Formula, Space group, Case, observed, Method, Volume per atom [Å³/atom]
ZrSn3S8, "C2/m, #12", -0.5% uniaxial strain along [010], -, MACE-MPA-0+D3(BJ) (machine-learned potential), 22.1
Pb2GeSi5, "Cmm2, #35", +0.8% uniaxial strain along [001], -, PET-OMat-S (machine-learned potential), 25.5
NiSi, "Cmmm, #65", -, NiSi (Pnma): volume 12.15 Å³/atom (diffraction), GGA-PBEsol, 11.1
Hg3PAs, P-6m2, -, -, PET-OMAD-S (machine-learned potential), 25.4
NaBeAs, "F-43m, #216", -, NaBeAs (P63/mmc): volume 18.85 Å³/atom (diffraction), GGA-PBE, 16.7
CsLaSn2S6, P4/mmm, -, -, WC, 25.5
LuTaO4, "P-4m2, #115", at 3 GPa, LuTaO4 (P2/c) at ambient pressure: volume 11.92 Å³/atom (diffraction), PET-MAD-S 1.6 (machine-learned potential), 10.9
In3AlB2N6, "Cm, #8", -, -, r²SCAN, 11.6
InGaO3, "R3c, #161", -3% biaxial strain in the (0001) plane, unstrained InGaO3 (P63/mmc): volume 11.42 Å³/atom (diffraction), GGA-PBEsol, 10.7
NiAs-type PtSn, "P63/mmc, #194", -, volume 19.78 Å³/atom (diffraction), GGA-PBE, 20.9
tetragonal CuMnAs, "P4/nmm, #129", +3% biaxial strain in the (001) plane, -, MACE-MPA-0 (machine-learned potential), 15.2
Mg2SnZnO4, I4mm, at 2 GPa, -, PET-OMat-S+D3(BJ) (machine-learned potential), 11.4